Calculated properties

At the HSE06 level, a 2D slab of Br4 Cu1 Ga1 (biaxial strain ε∥ = +2%) shows a computed bandgap energy of 1.83 eV.

At the HSE06 level, a 2D slab of Hf2 S3 Se3 Ti1 shows a computed bandgap energy of 1.05 eV.

At the HSE06 level, a 2D slab of Pb2 S1 Se1 (biaxial strain ε∥ = +0.5%) shows a computed bandgap energy of 1.84 eV.

According to GGA-PBEsol, tetragonal As1 Ba1 Y1 (space group No. 139) (biaxially strained by -1% in the (110) plane) has a computed bandgap energy of 0.00 eV.

At the GGA-PBE level, monoclinic Co2 Ge1 Ni2 Si3 (space group No. 6) (ε_[001] = +2%, uniaxial) shows a computed bandgap energy of 0.00 eV.

At the GGA-PBE level, LiAgB2Ge2 (space group P-3m1) shows a computed bandgap energy of 0.00 eV.

According to rVV10+U, Hf3ZrO8 (space group I-42m) has a computed bandgap energy of 4.38 eV.

According to r²SCAN, monoclinic La2 O7 Si2 (space group No. 11) (biaxially strained by +1% in the (001) plane) has a computed bandgap energy of 5.47 eV.

At the LDA level, trigonal Ga6 In2 Se5 Te3 (space group No. 156) (strained +1.2% in shear between [1-100] and [0001]) shows a computed bandgap energy of 0.29 eV.

According to LDA, rhombohedral Al1 O6 Sc3 (space group No. 148) (lattice parameters set to AlIn3O6 values) has a computed bandgap energy of 3.87 eV.

According to GGA-PBEsol, NaH2AlCO5 (space group Imma) (+1% uniaxial strain along [001]) has a computed bandgap energy of 5.14 eV.

Experiment gives ScN (rock salt, Fm-3m) a band gap of 1.2 eV (ARPES). According to HSE06, h-ScN has a computed bandgap energy of 1.52 eV.

At the GGA-PBEsol level, tetragonal Ca1 Ga1 N1 (space group No. 129) ((001) plane strained biaxially by +1.6%, remaining dimensions unchanged) shows a computed bandgap energy of 0.00 eV.

At the GGA-PBEsol level, orthorhombic Cl4 Cu1 Ga1 (space group No. 65) (pressure: 6 GPa) shows a computed bandgap energy of 0.39 eV.

At the HSE06@PBE level, HfZrCl8 (space group P2) (+2% biaxial strain in the (100) plane, other dimensions held) shows a computed bandgap energy of 5.27 eV.

According to GLLB-SC, hexagonal C7 Ge1 Si4 (space group No. 174) has a computed bandgap energy of 1.05 eV.

According to PBE+D3(BJ), In2TeSe (space group R3m) (remark: doubtful: the gap is so narrow that the bands may be crossed or inverted) has a computed bandgap energy of 0.03 eV.

According to PBE0@PBE, orthorhombic Ag1 Cs1 O1 (space group No. 63) (lattice parameters set to CsAuO values) has a computed bandgap energy of 3.60 eV.

At the GGA-PBE level, rock-salt MgS shows a computed bandgap energy of 2.77 eV.

At the HSE06@PBE level, monoclinic Cd3 In2 O8 Si1 (space group No. 8) shows a computed bandgap energy of 1.56 eV.

Experimentally, InAs0.50Sb0.50 (alloy, zinc blende, F-43m) has a band gap of 0.11 eV (film, 5 K, magneto-infrared transmission). At the PBE+D4 level, tetragonal As1 In2 Sb1 (space group No. 115) shows a computed bandgap energy of 0.00 eV.

In experiments on unstrained Ga0.25Al0.75As (alloy, F-43m), the band gap is 2.0 eV (300 K, indirect, Schottky barrier photoresponse). At the HSE06 level, cubic Al3 As4 Ga1 (space group No. 215) ((111) plane strained biaxially by -2.25%, remaining dimensions unchanged) shows a computed bandgap energy of 1.93 eV.

According to GW (G₀W₀@PBE), monoclinic Hf1 Pt1 S2 Se2 (space group No. 6) (ε_[010] = -3%, uniaxial) has a computed bandgap energy of 0.95 eV.

According to GW (G₀W₀@PBE), tetragonal Bi1 Hf2 Na1 O6 (space group No. 123) has a computed bandgap energy of 2.90 eV.